## Ge2STe (space group R-3m)
PET-OMAD-S (machine-learned potential) results
average volume per atom: 22.3 Å³/atom

## Hf$_{2}$Au (space group I4/mmm), ε$_{biax}$ = +2.4% in the (001) plane
r²SCAN results
average volume per atom: 20.6 Å³/atom
lab value: unstrained Hf2Au (I4/mmm): volume = 20.19 Å³/atom (diffraction)

## barium (Ba) (space group Im$\bar{3}$m), P = 4.5 GPa
LDA results
average volume per atom: 39.2 Å³/atom
lab value: Ba (Im-3m) at ambient pressure: volume = 63.44 Å³/atom (300 K, diffraction)

## CaF2-type cobalt disilicide
PBEsol results
average volume per atom: 12.5 Å³/atom
lab value: volume = 12.87 Å³/atom (diffraction)

## pyrite-type ruthenium diselenide
PBE results
average volume per atom: 18.0 Å³/atom
lab value: volume = 17.42 Å³/atom (diffraction)

## NbMo (space group Pm-3m)
PBEsol results
average volume per atom: 16.3 Å³/atom

## LaSF (space group P4/nmm)
PET-MAD-S 1.6 (machine-learned potential) results
average volume per atom: 19.1 Å³/atom
lab value: volume = 19.09 Å³/atom (diffraction)

## Pt$_{7}$Cu (space group Fm$\bar{3}$m)
PET-OMAD-S (machine-learned potential) results
average volume per atom: 14.6 Å³/atom
lab value: volume = 14.77 Å³/atom (diffraction)